Y3CoSi4 in P-62c, hexagonal
functional: DFT-r2SCAN
bulk elastic modulus: 87 GPa

HfTiMo in P3m1, trigonal
functional: DFT-r2SCAN
bulk elastic modulus: 145 GPa

Mg29In2Te32 in P-42m
functional: r2SCAN+rVV10
bulk elastic modulus: 35 GPa

Pd27Te5 in F-43m, cubic
functional: DFT-r2SCAN
bulk elastic modulus: 156 GPa

Ni6GaSi in P4/mmm, tetragonal
functional: DFT-r2SCAN
bulk elastic modulus: 220 GPa

Y3Ru4Al12 in P63/mmc, hexagonal
functional: DFT-r2SCAN
bulk elastic modulus: 131 GPa

GaAs2O6 in P63, hexagonal
functional: DFT-r2SCAN
bulk elastic modulus: 56 GPa

Mg3Ga6As8 in P-42m
functional: DFT-r2SCAN
bulk elastic modulus: 64 GPa

Li13MgScZr6N14 in P3
functional: DFT-r2SCAN
bulk elastic modulus: 140 GPa

Cd2Rh2O7 in Fd-3m, cubic
functional: DFT-r2SCAN
bulk elastic modulus: 172 GPa

Ba3Ta3O10 in Cmcm, orthorhombic
functional: DFT-r2SCAN
bulk elastic modulus: 130 GPa

NaLa3GeS3 in I4132
functional: DFT-r2SCAN
bulk elastic modulus: 56 GPa

Cu7Sn6Bi3 in R-3m, rhombohedral
functional: DFT-r2SCAN
bulk elastic modulus: 79 GPa

Cu2Al3 in P-3m1, trigonal
functional: DFT-r2SCAN
bulk elastic modulus: 118 GPa

AgW13Te4Se22 in R3
functional: r2SCAN+rVV10
bulk elastic modulus: 36 GPa

MnTi6C3O6 in P-31m
functional: DFT-r2SCAN
bulk elastic modulus: 146 GPa

Hf9Ta7N24 in R-3
functional: DFT-r2SCAN
bulk elastic modulus: 258 GPa

NiPd3Pt2 in P4/mmm
functional: DFT-r2SCAN
bulk elastic modulus: 212 GPa

NiNbO4 in C2/m
functional: DFT-r2SCAN
bulk elastic modulus: 171 GPa

SrTh2BiSb2 in P-3m1, trigonal
functional: r2SCAN+rVV10
bulk elastic modulus: 59 GPa

B20 CoSi in P213
functional: r2SCAN+rVV10
bulk elastic modulus: 251 GPa
experiment: bulk modulus = 207 GPa

Sc4AsS4 in I4/m, tetragonal
functional: r2SCAN+rVV10
bulk elastic modulus: 82 GPa

Pb4MgSe5 in C2/m
functional: r2SCAN+rVV10
bulk elastic modulus: 53 GPa

Li3AlN2 in Ia-3
functional: r2SCAN+rVV10
bulk elastic modulus: 114 GPa